DFT results

When Sc at the Pb position in K$_{2}$O$_{3}$Pb (space group Cmc2$_{1}$) (substituted fraction x = 1/6) is calculated with PBEsol (remark: doubtful), the calculated widest gap near the Fermi level is 1.471 eV.
We ran HSE06 on Zn substituting for Cd (site 4 of 6) in MgCd6SeTe6 (space group R3m) (16.7% Zn) and found that its calculated widest gap near the Fermi level is 1.546 eV and its calculated gap between filled and empty levels is 1.546 eV.
When Pt substituting for Zn (site 2 of 3) in Zn3Mo2O9 (space group P21/m) (1 in 6) is calculated with PBEsol+U, the calculated widest gap near the Fermi level is 1.890 eV and the calculated gap between filled and empty levels is 1.890 eV.
In the lab, undoped BaO3Sn (Pm-3m) shows a band gap of 3.15 eV (powder, diffuse reflectance). When Rb at the Ba position in BaO$_{3}$Sn (space group Imma) (substituted fraction x = 1/6) is calculated with HSE06, the calculated widest gap near the Fermi level is 2.500 eV and the calculated gap between filled and empty levels is 0.000 eV.
When NbO$_{4}$V (space group C2/c) is calculated with PBE0 (remark: doubtful), the calculated widest gap near the Fermi level is 2.547 eV.
In the lab, undoped InN (zincblende, F-43m) shows a band gap of 0.61 eV (direct). When Y substituting for In in InN (space group F-43m) (1 in 16) is calculated with HSE06, the calculated widest gap near the Fermi level is 0.838 eV and the calculated gap between filled and empty levels is 0.838 eV.
When Y at the Ca position in matlockite-type CaClH (substituted fraction x = 1/8) is calculated with HSE06, the calculated widest gap near the Fermi level is 4.094 eV, the calculated gap between filled and empty levels is 0.712 eV, the net spin moment of the cell is 1 μB and the largest spin moment on one atom is 0.240 μB.
When AsP$_{2}$Rb$_{2}$ (space group Fmmm) is calculated with HSE06, the calculated widest gap near the Fermi level is 1.245 eV and the calculated gap between filled and empty levels is 1.245 eV.
As measured, GaP0.75As0.25 (alloy, F-43m) has a band gap of 2.12 eV (300 K, indirect, single-crystal epitaxial film, optical measurement). We ran r2SCAN+D3(BJ) on a neutral Ga-on-P antisite (site 1 of 3) in Ga4P3As (space group Cc) (32-atom cell) and found that its calculated widest gap near the Fermi level is 0.419 eV and its calculated gap between filled and empty levels is 0.000 eV.
We ran evGW@r2SCAN on O$_{6}$Sr$_{3}$W (space group P2$_{1}$/c) and found that its calculated widest gap near the Fermi level is 5.583 eV and its calculated gap between filled and empty levels is 5.583 eV.
We ran DD-RSH-CAM on a neutral vacancy on the O sublattice (site 2 of 3) in FO$_{3}$PSr (space group P2$_{1}$/c) (24 atoms/cell) and found that its calculated widest gap near the Fermi level is 8.495 eV and its calculated gap between filled and empty levels is 8.495 eV.
In the lab, InGaP2 (alloy, F-43m) shows a band gap of 1.9 eV (295 K). We ran HSE06 on InGaP2 (space group P1) and found that its calculated widest gap near the Fermi level is 1.857 eV and its calculated gap between filled and empty levels is 1.857 eV.
We ran vdW-DF2 on Cl at the S position in Ag$_{3}$SSe$_{3}$V (space group R3m) (substituted fraction x = 1/4) and found that its calculated widest gap near the Fermi level is 0.247 eV and its calculated gap between filled and empty levels is 0.000 eV.
When ClGa (space group C2/m) is calculated with HSE06+D3(BJ), the calculated widest gap near the Fermi level is 1.267 eV and the calculated gap between filled and empty levels is 1.267 eV.
When a neutral vacancy on the Al sublattice in AlCu$_{2}$InO$_{4}$ (space group Pmma) (32 atoms/cell) is calculated with DD-r2SCANH (remark: doubtful), the calculated widest gap near the Fermi level is 0.525 eV.
We ran HSE06 on P at the Te position (5-fold site) in Ba$_{2}$SnTe$_{3}$ (space group P$\bar{1}$) (substituted fraction x = 1/18) and found that its calculated widest gap near the Fermi level is 1.299 eV, its calculated gap between filled and empty levels is 0.762 eV, its net spin moment of the cell is 1 μB and its largest spin moment on one atom is 0.158 μB.